Calculated properties

At the PET-OMat-S (machine-learned potential) level, Ti5Pb3 in P63/mcm shows a V/N of 20.3 Å3/atom.
According to r2SCAN, Mo7 Nb1 in #123 (pressurized to 10 GPa) has a V/N of 15.4 Å3/atom.
At the rVV10 level, C8H6As2O2Te4 in #2 (pressurized to 1.5 GPa) shows a V/N of 15.1 Å3/atom.
According to HSE06, Al6 Cu1 Ni1 Rh4 in #12 has a V/N of 13.0 Å3/atom.
According to PBEsol, Fe1 Mn2 O9 Sr3 in #156 has a V/N of 10.9 Å3/atom.
According to SOGGA, Al1 Co1 Cu1 in #216 has a V/N of 13.5 Å3/atom.
According to r2SCAN, Co2 Fe9 Mo3 in #38 (remark: doubtful) has a V/N of 12.4 Å3/atom.
According to PET-OMat-S+D3(BJ) (machine-learned potential), C2F3N in Cmc21 (at 3 GPa) has a V/N of 12.1 Å3/atom.
According to PET-OMat-S (machine-learned potential), Zr4TaN4 in I4/m (+1% biaxial strain in the (001) plane) has a V/N of 13.3 Å3/atom.
At the AM05 level, Au1 In2 Ni5 in #139 shows a V/N of 13.4 Å3/atom.
At the LDA level, Al1 Co5 in #189 shows a V/N of 10.4 Å3/atom.
At the PBEsol level, Co1 Ga1 Ru1 Ta1 in #216 shows a V/N of 13.7 Å3/atom.
According to rVV10, C2 Hg1 N2 Se2 in #14 (-1% [010] uniaxial strain) has a V/N of 21.5 Å3/atom.
According to PET-OMat-S (machine-learned potential), Au2 Bi1 Cu2 Sn1 in #63 has a V/N of 19.7 Å3/atom.
At the r2SCAN level, Ag6 As2 Sr1 in #123 (pressurized to 3 GPa) shows a V/N of 19.4 Å3/atom.
As measured, NbN (P-6m2) has a volume of 10.44 Å³/atom (diffraction). At the CHGNet 0.3.0 (machine-learned potential) level, WC-type niobium(III) nitride shows a V/N of 11.1 Å3/atom.
At the r2SCAN level, As3 Ga4 In3 P4 in #160 (biaxial ε_∥ = -1.5%, (0001) plane) shows a V/N of 23.1 Å3/atom.
At the EAM (force field) level, Al2 Co4 Mo1 Ta1 in #123 shows a V/N of 13.7 Å3/atom.
Measurements on C10H10Cl4N2Pt (C2/m) find a volume of 11.74 Å³/atom (173 K, diffraction). At the r2SCAN+D3(BJ) level, C10H10Cl4N2Pt in #12 shows a V/N of 11.4 Å3/atom.
According to PBEsol, ordered Cd0.8Hg0.2S0.8Te0.2 in #8 has a V/N of 26.6 Å3/atom.
At the r2SCAN level, Al3 B2 P5 in #119 shows a V/N of 16.7 Å3/atom.
At the HSE06 level, Mg2 Ni1 Pt9 in #123 shows a V/N of 14.7 Å3/atom.
At the vdW-DF2 level, Ni1 Pt2 in #164 shows a V/N of 15.9 Å3/atom.
According to PBEsol, Au1 In1 Ni2 Sn4 in #164 (biaxial ε_∥ = +0.5%, (11-20) plane) has a V/N of 20.4 Å3/atom.
Measurements on unstrained CsPbCl3 (Pm-3m) find a volume of 35.22 Å³/atom (diffraction). At the vdW-DF-C09 level, cubic CsPbCl3 in Pm-3m (-0.5% biaxial strain in the (001) plane) shows a V/N of 35.1 Å3/atom.
At the PBEsol level, In1 Nb2 Pd1 V2 in #35 (-1.6% [010] uniaxial strain) shows a V/N of 15.8 Å3/atom.
According to PET-MAD-S 1.6 (machine-learned potential), Ga4 Ir1 Pt1 Sr2 in #38 has a V/N of 21.7 Å3/atom.
According to PET-MAD-S 1.6 (machine-learned potential), ordered Ge0.2Sn0.8S0.4Te0.6 in #139 has a V/N of 28.4 Å3/atom.
At the LDA level, ordered Hg0.5Zn0.5Te in #186 shows a V/N of 30.5 Å3/atom.
At the PBEsol level, O1 Se1 Sr2 in #129 shows a V/N of 24.2 Å3/atom.
When unstrained IrSi (Pnma) is measured, the volume is 13.99 Å³/atom (diffraction). According to PBEsol, iridium monosilicide in #14 (biaxial ε_∥ = +1.2%, (001) plane) has a V/N of 13.7 Å3/atom.
At the PBEsol level, Ag5 Ni1 Sn2 in #160 shows a V/N of 17.2 Å3/atom.